compound, space group, system, theory, remark, theoretical electronic band gap [eV], lab value
Ga5P2As3, I-4m2, -, B3PW91, -, 2.04, "GaAs0.6P0.4 (alloy, F-43m): band gap = 1.91 eV (300 K)"
Hf3ZrO8, I-42m, -2% biaxial strain in the (001) plane, LDA, -, 4.45, -
Ti2RuNi2Pt5, P4/mmm, on the lattice of Ti2RuNi2Al5, HSE06, -, 0.00, -
LiBaBiICl5, P1, -, HSE06, -, 4.33, -
RhPd4Zn5, P4/mmm, -, LAK, -, 0.00, -
C12H24N2Te2, P-1, -, optB86b-vdW, -, 0.99, -
Hg2Pb3SSe4, R3m, -, PBEsol, doubtful: the gap is so narrow that the bands may be crossed or inverted, 0.03, -
Fe4SiGe3, Im-3m, -, HSE06, -, 0.00, -
WMo2S2Se2Te2, P3m1, -3% biaxial strain in the (0001) plane, PBE0, -, 0.73, -
Pb4CdSe2Te3, I4mm, -, LC-ωPBE+SOC, -, 2.84, -
CoPtNiSi3, Pmm2, -2.4% uniaxial strain along [100], r2SCAN, -, 0.00, -
Fe4CoZn5, P4/mmm, on the lattice of Fe4CoAl5, PBEsol+DMFT, -, 0.00, -
Ti3Re8Al, P3m1, -, PBEsol, -, 0.00, -
Zr4HfSiN2, P-6m2, +1.2% biaxial strain in the (0001) plane, mBEEF, -, 0.00, -
Co6HfTaTiSi6, Fmm2, -, HSE03, -, 0.00, -
LaYAl2O6, P4/mmm, -, TASK, -, 4.49, -
C4O2Se4, P21/c, +1.5% biaxial strain in the (010) plane, HSE06+D3, -, 3.53, -
Sr3Rh7Cu2, R-3m, at 2.5 GPa, HSE12s, -, 0.00, -
W3FeS4, P-1, -, HSE06, -, 0.81, -
Co2AgS4, Fd-3m, at 7.5 GPa, vdW-DF-cx, -, 0.00, -
B6PBi3Sb2, P3m1, "+2.4% uniaxial strain along [1-100], other dimensions held", PBEsol, -, 0.00, -
Ti3Mo, Immm, -, PBEsol, -, 0.00, -
RuAg2O2F4, C2/m, -3% biaxial strain in the (010) plane, r2SCAN, -, 0.93, -
In4NPBi2, P3m1, at 4 GPa, WC, -, 0.00, -